First-principles data

Task: estimate the DFT-PBE result for a neutral V_{O} center (next to 1 Ti) in orthorhombic perovskite TiBaO3 (30 atoms per supercell) (remark: doubtful: the moment doesn't fit the electron count, so bands are partly filled on this k-mesh).
Answer: net spin moment of the cell 1.231 μB and largest spin moment on one atom 0.117 μB

Q: What does DFT-PBE give for the (010) surface of GeSiO4 [Cmmm] (12.3 Å film)?
A: The surface energy is 0.9 J/m2.

Q: What does DFT-PBEsol give for I substituting for Se in Hg2SSe [P3m1] (1 in 9)?
A: The substitution energy is 0.0 eV.

Q: What does PBE+D3(BJ) give for a neutral O interstitial in Ge3Si2C3 [P3m1] (32-atom cell, from the pure elements) (remark: doubtful: it includes the strain energy of another functional's geometry)?
A: The formation energy is -1.3 eV.

Q: What does DFT-r2SCAN give for ordered Cd0.5Zn0.5S(11-20) surface [P3m1] (thickness t = 7.9 Å)?
A: The surface energy is 0.4 J/m2.

Q: What does DFT-PBE give for C15 Fe2Lu [Fd-3m]?
A: The lattice constant a is 7.140 Å.
When it is measured, a = 7.222 Å (C15 Cu2Mg type).

Task: estimate the DFT-PBEsol result for ordered Mg0.25Cd0.25Zn0.5O(0 1 0) surface [Amm2] (thickness t = 7.9 Å).
Answer: surface energy 2.4 J/m2

Q: What does DFT-PBEsol give for quartz-type GeO2?
A: The volume is 14 Å³/atom.
In experiments on it, the volume is 13.53 Å³/atom (diffraction).

Q: What does DFT-PBEsol give for a sheet of HfZrS4 [C2/m] (2 layers)?
A: The electron affinity is 5.4 eV.

Task: estimate the PBE+D3(BJ) result for a sheet of CuSnO2 [P4mm] (3 layers thick) (remark: doubtful: the k-mesh, or the interpolation on it, may be too coarse).
Answer: work function 5.0 eV

Task: estimate the DFT (LDA) result for a neutral Nb vacancy in NbSiC2 [P63mc] (32-atom cell, from the pure elements).
Answer: formation energy 3.9 eV

Q: What does DFT (LDA) give for rhombohedral MoS2 (remark: doubtful: it includes the strain energy of another functional's geometry)?
A: The formation energy is -1.1 eV/atom.
When MoS2 (P63/mmc) is measured, the formation enthalpy is -275 kJ/mol (298 K).

Task: estimate the DFT (LDA) result for Al3P2As(11-20) surface [P3m1] (thickness t = 5.9 Å).
Answer: calculated smallest direct gap 0.390 eV

Q: What does PET-MAD-S 1.6 (machine-learned potential) give for ordered W0.5Mo0.5GeSi [C2/m]?
A: The bulk modulus is 185 GPa.

Q: What does PW91 give for alpha-quartz BeF2(0001) surface (thickness t = 8.7 Å)?
A: The electron affinity is 2.5 eV.

Task: estimate the DFT-r2SCAN result for a neutral O_{i} center in wolframite-type WZnO4 (24 atoms per supercell).
Answer: calculated widest gap near the Fermi level 2.675 eV and calculated gap between filled and empty levels 2.675 eV

Q: What does DFT-PBEsol give for the (110) surface of Sc2InGaN4 [P4/mmm] (9.0 Å film)?
A: The ionization energy is 4.1 eV.

Q: What does vdW-DF-cx give for Ta6Zr [R-3]?
A: The density of states within about 0.4 eV of the Fermi level is 1.371 states/eV per atom.

Q: What does DFT-r2SCAN give for BiScO2Se [Cmcm] (remark: doubtful: the cell and its end members may not have kept one structure)?
A: The energy of mixing from Bi2O2Se and Sc2O2Se in the I4/mmm structure is 42.15 meV/atom.

Task: estimate the DFT (LDA) result for the (0001) surface of Cu2HfP2 [P-3m1] (12.2 Å film) (remark: doubtful: it includes the strain energy of another functional's geometry).
Answer: surface energy 0.8 J/m2

Task: estimate the DFT-r2SCAN result for 1H-AlCaSi(11-20) surface (thickness t = 8.4 Å) (remark: doubtful: it includes the strain energy of another functional's geometry).
Answer: surface energy 1.1 J/m2

Q: What does DFT-PBE give for a neutral Si interstitial in Hf6AlSiC4 [P-6m2] (36-atom cell)?
A: The largest shift of a host atom is 0.477 Å.

Q: What does DFT-HSE06 give for As2Se3 [C2/m]?
A: The calculated band gap is 0.9 eV.
In the lab, As2Se3 (phase not stated) shows an optical gap of 1.78 eV (single crystal, 298 K, photon energy where absorption coefficient is 100 cm-1).

Q: What does optB88-vdW give for a sheet of Janus PtSSe [P3m1] (2 layers) (remark: doubtful)?
A: The ionization energy is 5.9 eV.

Task: estimate the GW (G0W0 from PBE) result for Al5As3Sb2 [C2].
Answer: calculated band gap 1.8 eV

Q: What does PBE+D3(BJ) give for a sheet of alpha-HgI2 [P42/nmc] (2 layers)?
A: The ionization energy is 6.0 eV.

Q: What does DFT-PBEsol give for zinc-blende AgBr?
A: The volume is 29 Å³/atom.
When AgBr (Fm-3m) is measured, the volume is 24.04 Å³/atom (diffraction).

Q: What does DFT-PBEsol give for ordered Sn0.5Ge0.5(11-20) surface [P3m1] (H-passivated thin film, t = 4.3 Å)?
A: The ionization energy is 4.9 eV.

Q: What does DFT-PBEsol give for a sheet of B3PN2?
A: The mean distance to the nearest neighbour is 1.537 Å, the height between the outermost atoms is 0.000 Å, the lattice constant a is 4.752 Å, the mean distance from N to its 3 nearest neighbours is 1.480 Å and the mean distance from P to its 3 nearest neighbours is 1.820 Å.

Q: What does DFT-r2SCAN give for a N_{S} center in GaZnPS [R3m] (on 1 of 7 sublattice sites)?
A: The lattice constant a is 3.783 Å, the lattice constant c is 18.65 Å, the mean distance from the doped site to its 4 nearest neighbours is 1.967 Å and the change in volume per atom is -3.524 %.

Task: estimate the HSE06@PBE result for zinc-blende InP [F-43m].
Answer: calculated smallest direct gap 1.360 eV
In experiments on InP (F-43m), the band gap is 1.35 eV (cubic (-43m)).

Task: estimate the DFT (LDA) result for the (100) surface of CoNiSi2 [Pmn21] (4.7 Å film) (remark: doubtful: it includes the strain energy of another functional's geometry).
Answer: surface energy 2.5 J/m2